DFT results

At the r2SCAN+rVV10 level, AsSe₂ (C2) shows a maximum phonon frequency of 282 cm⁻¹, an average phonon frequency ⟨ω⟩ of 141 cm⁻¹, a Debye temperature from the first moment of the phonon density of states of 271 K, a largest gap in the phonon spectrum of 51 cm⁻¹, a zero-point vibrational energy of 26.2 meV/atom and a gravimetric heat capacity at constant volume (298 K) of 0.306 J/g·K.

According to r2SCAN+U+rVV10, NiRb₂Cl₆ (Fm3̄m) has a maximum phonon frequency of 368 cm⁻¹, a highest zone-center longitudinal optical phonon frequency of 368 cm⁻¹, an average phonon frequency ⟨ω⟩ of 164 cm⁻¹, a Debye temperature from the first moment of the phonon density of states of 315 K, a largest gap in the phonon spectrum of 44 cm⁻¹ and a zero-point vibrational energy of 30.5 meV/atom.

At the r2SCAN+rVV10 level, MgBa₂Sb₂ (Ibam) shows a maximum phonon frequency of 269 cm⁻¹, an average phonon frequency ⟨ω⟩ of 112 cm⁻¹, a Debye temperature from the first moment of the phonon density of states of 214 K, a largest gap in the phonon spectrum of 80 cm⁻¹, a zero-point vibrational energy of 20.7 meV/atom and a gravimetric heat capacity at constant volume (298 K) of 0.223 J/g·K.

At the DFT (r2SCAN) level, K₂PbO₃ (potassium plumbate) (Pnma) shows a maximum phonon frequency of 618 cm⁻¹, a highest zone-center longitudinal optical phonon frequency of 618 cm⁻¹, an average phonon frequency ⟨ω⟩ of 232 cm⁻¹, a Debye temperature from the first moment of the phonon density of states of 445 K, a largest gap in the phonon spectrum of 60 cm⁻¹ and a zero-point vibrational energy of 43.2 meV/atom.

At the DFT (r2SCAN) level, AgIn(SO4)2 (C2/m) shows a maximum phonon frequency of 1287 cm⁻¹, a highest zone-center longitudinal optical phonon frequency of 1287 cm⁻¹, an average phonon frequency ⟨ω⟩ of 470 cm⁻¹, a Debye temperature from the first moment of the phonon density of states of 901 K, a largest gap in the phonon spectrum of 303 cm⁻¹ and a zero-point vibrational energy of 87.3 meV/atom.

According to r2SCAN+U, MoO₅S (P1̄) has a maximum phonon frequency of 1269 cm⁻¹, a highest zone-center longitudinal optical phonon frequency of 1256 cm⁻¹, an average phonon frequency ⟨ω⟩ of 493 cm⁻¹, a Debye temperature from the first moment of the phonon density of states of 946 K, a largest gap in the phonon spectrum of 233 cm⁻¹ and a zero-point vibrational energy of 91.7 meV/atom.

According to r2SCAN+U, Co₂B₂O₅ (cobalt pyroborate) (P1̄) has a maximum phonon frequency of 1550 cm⁻¹, a highest zone-center longitudinal optical phonon frequency of 1526 cm⁻¹, an average phonon frequency ⟨ω⟩ of 530 cm⁻¹, a Debye temperature from the first moment of the phonon density of states of 1016 K, a largest gap in the phonon spectrum of 182 cm⁻¹ and a zero-point vibrational energy of 98.5 meV/atom.

At the DFT (r2SCAN) level, Pr2SnS5 (Pbam) (remark: may be too low, without LO-TO splitting) shows a maximum phonon frequency of 340 cm⁻¹.

At the r2SCAN+rVV10 level, Ge₂P₂S₆ (Pc) shows a maximum phonon frequency of 618 cm⁻¹, a highest zone-center longitudinal optical phonon frequency of 618 cm⁻¹, an average phonon frequency ⟨ω⟩ of 249 cm⁻¹, a Debye temperature from the first moment of the phonon density of states of 477 K, a largest gap in the phonon spectrum of 94 cm⁻¹ and a zero-point vibrational energy of 46.3 meV/atom.

According to r2SCAN+rVV10, hexagonal GeSb2Te4 (R-3m) has a maximum phonon frequency of 174 cm⁻¹, an average phonon frequency ⟨ω⟩ of 90 cm⁻¹, a Debye temperature from the first moment of the phonon density of states of 173 K, a largest gap in the phonon spectrum of 0 cm⁻¹, a zero-point vibrational energy of 16.8 meV/atom and a gravimetric heat capacity at constant volume (298 K) of 0.208 J/g·K. In experiments on it, the Debye temperature is 164 K (trigonal layered septuple-layer structure with Ge/Sb site disorder, single crystal, calorimetric, low-temperature heat capacity fit).

At the DFT (r2SCAN) level, Cr23C6 (Fm-3m) shows a maximum phonon frequency of 599 cm⁻¹, an average phonon frequency ⟨ω⟩ of 302 cm⁻¹, a Debye temperature from the first moment of the phonon density of states of 580 K, a largest gap in the phonon spectrum of 79 cm⁻¹, a zero-point vibrational energy of 56.2 meV/atom and a gravimetric heat capacity at constant volume (298 K) of 0.471 J/g·K.

At the r2SCAN+rVV10 level, Pd₃As₂S₈ (P3̄m1) shows a maximum phonon frequency of 536 cm⁻¹, a highest zone-center longitudinal optical phonon frequency of 536 cm⁻¹, an average phonon frequency ⟨ω⟩ of 226 cm⁻¹, a Debye temperature from the first moment of the phonon density of states of 433 K, a largest gap in the phonon spectrum of 123 cm⁻¹ and a zero-point vibrational energy of 42.0 meV/atom.

At the DFT (r2SCAN) level, Na₂S₂O₈ (sodium peroxydisulfate) (P1̄) shows a maximum phonon frequency of 1334 cm⁻¹, a highest zone-center longitudinal optical phonon frequency of 1334 cm⁻¹, an average phonon frequency ⟨ω⟩ of 477 cm⁻¹, a Debye temperature from the first moment of the phonon density of states of 915 K, a largest gap in the phonon spectrum of 198 cm⁻¹ and a zero-point vibrational energy of 88.7 meV/atom.

According to r2SCAN+U, NiAs2O6 (P-31m) has a maximum phonon frequency of 788 cm⁻¹, a highest zone-center longitudinal optical phonon frequency of 764 cm⁻¹, an average phonon frequency ⟨ω⟩ of 450 cm⁻¹, a Debye temperature from the first moment of the phonon density of states of 863 K, a largest gap in the phonon spectrum of 0 cm⁻¹ and a zero-point vibrational energy of 83.7 meV/atom.

At the DFT (r2SCAN) level, RuSr₂O₅ (Pnma) (remark: has imaginary modes; may be too low, without LO-TO splitting) shows a maximum phonon frequency of 749 cm⁻¹.

According to DFT (r2SCAN), InLa₃O₆ (Cmc2₁) has a maximum phonon frequency of 610 cm⁻¹, a highest zone-center longitudinal optical phonon frequency of 610 cm⁻¹, an average phonon frequency ⟨ω⟩ of 271 cm⁻¹, a Debye temperature from the first moment of the phonon density of states of 520 K, a largest gap in the phonon spectrum of 43 cm⁻¹ and a zero-point vibrational energy of 50.4 meV/atom.

According to DFT (r2SCAN), TaCu₃Se₂S₂ (Cmm2) has a maximum phonon frequency of 415 cm⁻¹, a highest zone-center longitudinal optical phonon frequency of 415 cm⁻¹, an average phonon frequency ⟨ω⟩ of 179 cm⁻¹, a Debye temperature from the first moment of the phonon density of states of 343 K, a largest gap in the phonon spectrum of 111 cm⁻¹ and a zero-point vibrational energy of 33.3 meV/atom.

At the r2SCAN+U level, Fe₃O₁₀P₂ (P2₁/c) shows a maximum phonon frequency of 1229 cm⁻¹, a highest zone-center longitudinal optical phonon frequency of 1221 cm⁻¹, an average phonon frequency ⟨ω⟩ of 460 cm⁻¹, a Debye temperature from the first moment of the phonon density of states of 883 K, a largest gap in the phonon spectrum of 191 cm⁻¹ and a zero-point vibrational energy of 85.6 meV/atom.

At the r2SCAN+rVV10 level, KScTeSe (R3m) shows a maximum phonon frequency of 275 cm⁻¹, a highest zone-center longitudinal optical phonon frequency of 275 cm⁻¹, an average phonon frequency ⟨ω⟩ of 134 cm⁻¹, a Debye temperature from the first moment of the phonon density of states of 258 K, a largest gap in the phonon spectrum of 0 cm⁻¹ and a zero-point vibrational energy of 25.0 meV/atom.

At the r2SCAN+U+rVV10 level, VInSbF₆ (P3) shows a maximum phonon frequency of 506 cm⁻¹ and a highest zone-center longitudinal optical phonon frequency of 505 cm⁻¹.

At the DFT (r2SCAN) level, LaSO₄Cl (P2₁/c) shows a maximum phonon frequency of 1275 cm⁻¹, a highest zone-center longitudinal optical phonon frequency of 1272 cm⁻¹, an average phonon frequency ⟨ω⟩ of 425 cm⁻¹, a Debye temperature from the first moment of the phonon density of states of 815 K, a largest gap in the phonon spectrum of 327 cm⁻¹ and a zero-point vibrational energy of 79.0 meV/atom.

At the r2SCAN+rVV10 level, MgCd7Te8 (F-43m) shows a maximum phonon frequency of 258 cm⁻¹, a highest zone-center longitudinal optical phonon frequency of 256 cm⁻¹, an average phonon frequency ⟨ω⟩ of 109 cm⁻¹, a Debye temperature from the first moment of the phonon density of states of 208 K, a largest gap in the phonon spectrum of 82 cm⁻¹ and a zero-point vibrational energy of 20.2 meV/atom.

At the DFT (r2SCAN) level, Ir₃RuO₈ (Immm) (remark: may be too low, without LO-TO splitting) shows a maximum phonon frequency of 761 cm⁻¹.

According to r2SCAN+rVV10, Sn₂TlBr₅ (I4/mcm) has a maximum phonon frequency of 186 cm⁻¹, a highest zone-center longitudinal optical phonon frequency of 184 cm⁻¹, an average phonon frequency ⟨ω⟩ of 79 cm⁻¹, a Debye temperature from the first moment of the phonon density of states of 151 K, a largest gap in the phonon spectrum of 0 cm⁻¹ and a zero-point vibrational energy of 14.7 meV/atom.

According to DFT (r2SCAN), NaGdRe4O16·4H2O (P-4n2) has a maximum phonon frequency of 3626 cm⁻¹, a highest zone-center longitudinal optical phonon frequency of 3626 cm⁻¹, an average phonon frequency ⟨ω⟩ of 684 cm⁻¹, a Debye temperature from the first moment of the phonon density of states of 1312 K, a largest gap in the phonon spectrum of 1822 cm⁻¹ and a zero-point vibrational energy of 127.2 meV/atom.

At the DFT (r2SCAN) level, ussingite (Na₂AlSi₃O₉H) shows a maximum phonon frequency of 2419 cm⁻¹, a highest zone-center longitudinal optical phonon frequency of 2418 cm⁻¹, an average phonon frequency ⟨ω⟩ of 546 cm⁻¹, a Debye temperature from the first moment of the phonon density of states of 1048 K, a largest gap in the phonon spectrum of 1030 cm⁻¹ and a zero-point vibrational energy of 101.6 meV/atom.

At the r2SCAN+rVV10 level, Ga₂Mg₂Se₅ (P3̄m1) shows a maximum phonon frequency of 338 cm⁻¹, an average phonon frequency ⟨ω⟩ of 169 cm⁻¹, a Debye temperature from the first moment of the phonon density of states of 323 K, a largest gap in the phonon spectrum of 15 cm⁻¹, a zero-point vibrational energy of 31.4 meV/atom and a gravimetric heat capacity at constant volume (298 K) of 0.361 J/g·K.

At the r2SCAN+rVV10 level, VBi₄Te₇ (P3̄m1) shows a maximum phonon frequency of 186 cm⁻¹, a highest zone-center longitudinal optical phonon frequency of 179 cm⁻¹, an average phonon frequency ⟨ω⟩ of 91 cm⁻¹, a Debye temperature from the first moment of the phonon density of states of 175 K, a largest gap in the phonon spectrum of 9 cm⁻¹ and a zero-point vibrational energy of 16.9 meV/atom.

At the DFT (r2SCAN) level, PdZnTeO₆ (P3̄1c) shows a maximum phonon frequency of 695 cm⁻¹, a highest zone-center longitudinal optical phonon frequency of 694 cm⁻¹, an average phonon frequency ⟨ω⟩ of 395 cm⁻¹, a Debye temperature from the first moment of the phonon density of states of 757 K, a largest gap in the phonon spectrum of 116 cm⁻¹ and a zero-point vibrational energy of 73.4 meV/atom.

According to r2SCAN+rVV10, SnHgS (P2₁/m) (remark: may be too low, without LO-TO splitting) has a maximum phonon frequency of 282 cm⁻¹.

According to DFT (r2SCAN), Rh₂BaP₂ (I4/mmm) has a maximum phonon frequency of 376 cm⁻¹, an average phonon frequency ⟨ω⟩ of 195 cm⁻¹, a Debye temperature from the first moment of the phonon density of states of 374 K, a largest gap in the phonon spectrum of 78 cm⁻¹, a zero-point vibrational energy of 36.2 meV/atom and a gravimetric heat capacity at constant volume (298 K) of 0.282 J/g·K. Measurements on Rh2BaP2 (I4/mmm) find a Debye temperature of 268 K (polycrystal, calorimetric, T^3 term of the specific heat).

According to DFT (r2SCAN), Ni3Ti-type Pd₃Hf has a maximum phonon frequency of 219 cm⁻¹, an average phonon frequency ⟨ω⟩ of 139 cm⁻¹, a Debye temperature from the first moment of the phonon density of states of 266 K, a largest gap in the phonon spectrum of 0 cm⁻¹, a zero-point vibrational energy of 25.8 meV/atom and a gravimetric heat capacity at constant volume (298 K) of 0.193 J/g·K.